First-principles data

Si4GeSn3 in P2 by DFT-PBEsol -> energy of formation 0.1 eV per atom
ordered In$_{0.5}$Ga$_{0.5}$Bi in P3m1, no. 156 by DFT-PBEsol -> lattice constant a 4.601 Å, lattice constant c 7.594 Å, density 7.185 g/cm³, mean distance to the nearest neighbour 2.790 Å, shortest distance between two atoms 2.752 Å
GaP (gallium monophosphide) in R$\bar{3}$m, no. 166, (11$\bar{2}$0)-oriented surface, 5.8 Å film by PBE0@PBE -> theoretical smallest direct gap 1.371 eV [observed: bulk GaP (F-43m): smallest direct gap 2.88 eV (0 K, optical absorption)]
TaAsCl in R3m, no. 160 by PBE+D3(BJ) -> volume 19 Å³ per atom
GeSb$_2$STe$_3$ in R3m, no. 160, two-dimensional (2D) nanosheet, 1 layer by rev-vdW-DF2 (remark: doubtful) -> ionization potential 4.7 eV
W$_5$Mo in Cmmm, no. 65, (010)-oriented surface, 6.8 Å film by EAM (force field) -> surface energy 2.5 J/m²
Sn2CGe in R3m, (11-20) surface, 5.8 Å film by DFT (LDA) -> ionization potential 4.6 eV
In2Ga2AlP5 in Imm2 by optB88-vdW -> hole mass (harmonic mean over directions) 0.216 m_e
Co$_2$NiSi$_6$ in I4/mmm, no. 139, Cu atom occupying a Ni lattice site (Cu$_{\mathrm{Ni}}$), 1 in 5 by DFT-PBE -> density of states within about 0.4 eV of the Fermi level 0.233 states/eV per atom
w-BN in P63mc by DFT-PBE (remark: doubtful: it includes the strain energy of another functional's geometry) -> energy of formation -1.2 eV per atom [observed: formation enthalpy -263.2 kJ/mol (powder, 298.15 K, fluorine bomb calorimetry)]
Co (cobalt metal) in Fm$\bar{3}$m, no. 225 by WC -> density of states within about 0.2 eV of the Fermi level 1.186 states/eV per atom, mean Fermi velocity 3.692 10⁵ m/s, spin polarisation near the Fermi level -73.43 %, largest spin moment on one atom 1.690 μB [observed: Co (cubic close-packed (fcc), nanocrystalline, Fm-3m): ordered moment 1.8 μB (film, 21.6 nm, for Co, 300 K, SQUID magnetometry)]
Sc2TiSiO7 in Cm by HSE03 -> theoretical band gap 5.7 eV
TaNbAl6 in C2/m, (010) surface, 5.8 Å film by optB88-vdW -> work function 4.7 eV
monoclinic gallium sesquioxide, (001)-oriented surface, 11.3 Å film by DFT-r2SCAN -> ionization potential 7.1 eV
MoWSSe3 in P3m1 by PBE+D3(BJ) -> lattice constant a 3.247 Å, lattice constant c 12.58 Å
Pb2SnO3 in P21/m, sheet, 1 layer by rev-vdW-DF2 -> electron affinity 2.4 eV